DFT results

We ran LDA on the (110) zinc blende ZnTe surface (12.7 Å thick film) and found that its ionization potential is 5.26 eV. In the lab, it shows an ionisation energy of 5.76 eV ((110) face).
When a (001) slab of karrooite (Ti$_{2}$MgO$_{5}$) (15.0 Å thick film) is calculated with PW91, the ionization potential is 6.11 eV.
We ran LDA+U on a two-dimensional crystal of MnC₂O₆ [P2₁/c, no. 14] (thickness 1 layer) and found that its ionization potential is 8.62 eV.
We ran LDA on an ultrathin sheet of SnGeSSe$_{3}$ [Pm, no. 6] (2-layer-thick film) (remark: doubtful) and found that its ionization potential is 5.85 eV.
We ran PBEsol on the (10$\bar{1}$0) wurtzite InAs surface [P6$_{3}$mc, no. 186] (3.7 Å thick film) and found that its ionization potential is 5.08 eV. Measurements on InAs (F-43m) find an ionisation energy of 5.3 eV (photoemission threshold).
When the (110) 3C-SiC surface (6.2 Å slab, dangling bonds saturated with H) is calculated with r²SCAN, the ionization potential is 5.37 eV.
When the (001) surface of SnGeO4 [I41/a] (10.9 Å film) is calculated with HSE06@PBE, the ionization potential is 9.24 eV.
We ran LAK on the (010) Al$_{3}$PAs$_{2}$ surface [Imm2, no. 44] (6.0 Å thick film) and found that its ionization potential is 5.82 eV.
When the (010) surface of Ga2Al2N3As [Cm] (6.8 Å film) is calculated with PBEsol, the ionization potential is 5.20 eV.
When the (100) PtK$_{2}$H$_{4}$ surface [I4/mmm, no. 139] (5.7 Å thick film) is calculated with PBEsol, the ionization potential is 4.82 eV.
When an ultrathin sheet of Pt$_{3}$ZrSeS$_{7}$ is calculated with PBEsol (remark: doubtful), the ionization potential is 6.24 eV.
When the (11$\bar{2}$0) GaScMgO$_{4}$ surface [R3m, no. 160] (4.9 Å thick film) is calculated with HSE06, the ionization potential is 6.56 eV.